{"formula": "SiGe", "sg": "P63/mmc", "case": "-1.2% uniaxial strain along [11-20]", "xc": "PBE0@PBE", "calculated energy band gap [eV]": 1.48, "expt.": "Si0.5Ge0.5 (alloy, amorphous): optical gap = 1.43 eV (film, hydrogenated a-Si,Ge:H, about 50 at.% Ge, magnetron sputtered, Tauc plot)"}
{"formula": "NaBiS2", "sg": "R-3m, No. 166", "xc": "GW (G₀W₀@PBE)", "calculated energy band gap [eV]": 2.15, "expt.": "NaBiS2 (alloy, Fm-3m): band gap = 1.4 eV (nanostructure, optical absorption)"}
{"formula": "ZrSi6C7", "sg": "I-4m2, No. 119", "xc": "DFT-PBE", "formation energy per atom [eV atom⁻¹]": -0.15}
{"formula": "Ba-122 (BaFe2As2)", "case": "-0.5% biaxial strain in the (001) plane", "xc": "DFT-PBE", "remark": "doubtful", "V/N [Å³ per atom]": 19.7, "expt.": "unstrained BaFe2As2 (I4/mmm): volume = 20.43 Å³/atom (293 K, diffraction)"}
{"formula": "HfTiO4", "sg": "P4/mmm, No. 123", "xc": "DFT-r2SCAN", "V/N [Å³ per atom]": 10.0}
{"formula": "CdI2-type SnSe2", "case": "at 4 GPa", "xc": "rSCAN", "remark": "doubtful: the k-points may have missed a band edge, or a crossing of bands", "calculated minimum direct energy gap [eV]": 1.025, "expt.": "SnSe2 (CdI2 type (C6), P-3m1) at ambient pressure: smallest direct gap = 1.62 eV (direct transition, optical absorption)"}
{"formula": "Al3PAsSb", "sg": "Cm, No. 8", "case": "on the lattice of Ga3PAsSb", "xc": "r2SCAN+D3(BJ)", "calculated minimum direct energy gap [eV]": 1.145}
{"formula": "Al2PAs", "sg": "P-4m2, No. 115", "case": "+2% uniaxial strain along [110]", "xc": "DFT-PBE", "calculated energy band gap [eV]": 1.42}
{"formula": "wurtzite ZnO", "case": "-2% uniaxial strain along [1-100]", "xc": "DFT (LDA)", "lowest zone-center optical phonon frequency (negative if imaginary) [cm-1]": 87.31}
{"formula": "HfMoO5", "sg": "I4mm, No. 107", "case": "at 2.5 GPa", "xc": "DFT-PBEsol", "V/N [Å³ per atom]": 18.7}
{"formula": "MoSi2-type AlAu2", "sg": "I4/mmm, No. 139", "case": "on the lattice of MnAu2", "xc": "DFT-r2SCAN", "lowest zone-center optical phonon frequency (negative if imaginary) [cm-1]": 82.71}
{"formula": "Pb2ZrTiO6", "sg": "P4mm, No. 99", "case": "-3% biaxial strain in the (100) plane", "xc": "DFT-PBE", "hole effective mass (harmonic mean over directions) [m_e]": 0.500}